Calculated properties

Co-Ag compound CoAg in P3m1, AFM, alternating (112̄0) planes; GGA-PBEsol; net spin moment: 0.00 μB/atom
Fe in I4/mmm, +2% biaxial strain in the (001) plane; vdW-DF-C09; net spin moment: 0.00 μB/atom [expt.: Fe (bct, I4/mmm): saturation moment per atom = 2.2 μB (40 K, 0.8 nm film on MgO(001), Au capped, polarised neutron reflection)]
C14 Laves phase ThMn2 in P63/mmc, +3% shear strain between [0001] and [1-100]; DFT-LDA; net spin moment: 1.46 μB/atom
ZnNiO2 in R-3m; LDA (VWN); net spin moment: 0.50 μB/atom
strontium ruthenium tin oxide (Sr₂RuSnO₆) in I4/m, ε_[001] = +0.8%, uniaxial; GGA-PBE; net spin moment: 0.20 μB/atom
tantalum nickel silicide (TaNiSi) in F4̄3m, same cell size and shape as VNiSi; r2SCAN meta-GGA; net spin moment: 0.00 μB/atom
lanthanum chromium germanide (LaCrGe₃) in P6₃/mmc, ε_[112̄0] = +3%, uniaxial; GGA-PBEsol; net spin moment: 0.27 μB/atom [expt.: unstrained LaCrGe3 (hexagonal, P63/mmc): saturation moment per atom = 0.25 μB]
zirconium iron aluminum carbide (Zr₃FeAl₂C) in Fd3̄m; GGA-PBE; net spin moment: 0.12 μB/atom
tin vanadium selenide (Sn₂VSe₆), two-dimensional crystal; GGA-PBEsol; net spin moment: 0.10 μB/atom
Mn-Fe-Co-Ni compound Mn₂Fe₂CoNi₃ in P4mm, -1.5% (001) biaxial strain; GGA-PBEsol; net spin moment: 0.92 μB/atom
manganese aluminum carbide (Mn₃AlC) in Pm3̄m, ε_[110] = -2.4%, uniaxial; GGA-PBE; net spin moment: 0.77 μB/atom [expt.: Mn3AlC (Pm-3m): net moment = 0.72 μB/atom (extrapolated to 0 K, from the saturation magnetisation, on an induction-melted alloy)]
Pd-Ni-Ag compound PdNiAg₂ in Pmmm; r2SCAN meta-GGA; net spin moment: 0.20 μB/atom
vanadium cobalt silicide (VCo₂Si) in Fm3̄m; DFT-LDA; net spin moment: 0.70 μB/atom
Fe-Pt-Pd compound Fe₂PtPd in Cmmm, P = 4 GPa; DFT-LDA; net spin moment: 1.58 μB/atom
cadmium manganese selenide (CdMn₃Se₄) in P3m1, +2.4% (0001) biaxial strain; PBE0; net spin moment: 1.88 μB/atom
vanadium tin sulfide (VSnS₄) in Cmmm, P = 3 GPa; r2SCAN meta-GGA; net spin moment: 0.18 μB/atom
manganese telluride (MnTe) in P6₃/mmc; GGA-PBE; net spin moment: 1.02 μB/atom
CsNiSi3O8 in C2; r2SCAN meta-GGA; net spin moment: 0.00 μB/atom
TmLa in P-6m2, +1.12% shear strain between [1-100] and [11-20]; GGA-PBE; net spin moment: 0.56 μB/atom
Fe4SbP10 in R3m; GGA-PBE; net spin moment: 0.51 μB/atom
NaFeTlO3 in Fddd; PBE+U; net spin moment: 0.00 μB/atom
Co-Ni-Cu compound Co₂NiCu in I4/mmm; TPSS; net spin moment: 0.97 μB/atom
L12 PtNi3 in Pm-3m; TPSS; net spin moment: 0.63 μB/atom [expt.: saturation moment per atom = 0.38 μB (Cu3Au type (L1_2), ordered, annealed, ordered; extrapolated to 0 K)]
cobalt nickel oxide (CoNi₃O₆) in Pm; PBE+U; net spin moment: 0.50 μB/atom
FeZnSSe in Cm, +2.4% biaxial strain in the (001) plane, other dimensions held; vdW-DF-cx; net spin moment: 0.00 μB/atom
hafnium vanadium oxide (HfVO₄) in P4̄m2; mBJ; net spin moment: 0.17 μB/atom
VSnSe2S2 in P3m1, -4.5% uniaxial strain along [1-100], other dimensions held; PBE+D3(BJ); net spin moment: 0.18 μB/atom
bismuth ruthenium iron oxide (Bi₂RuFeO₆) in R3, ε_[0001] = -1.5%, uniaxial; GGA-PBE; net spin moment: 0.39 μB/atom
As₂Cl₂FeNb in P6̄m2, spin-polarized, FM; GGA-PBEsol; net spin moment: 0.04 μB/atom
Pb3SnRu2O9 in P4/mmm, -1% biaxial strain in the (100) plane; GGA-PBEsol; net spin moment: 0.24 μB/atom
FeC2N2S2 in P-1, +0.8% biaxial strain in the (001) plane; rVV10; net spin moment: 0.00 μB/atom
TiIrO3 in R3c, at 5 GPa; r2SCAN meta-GGA; net spin moment: 0.20 μB/atom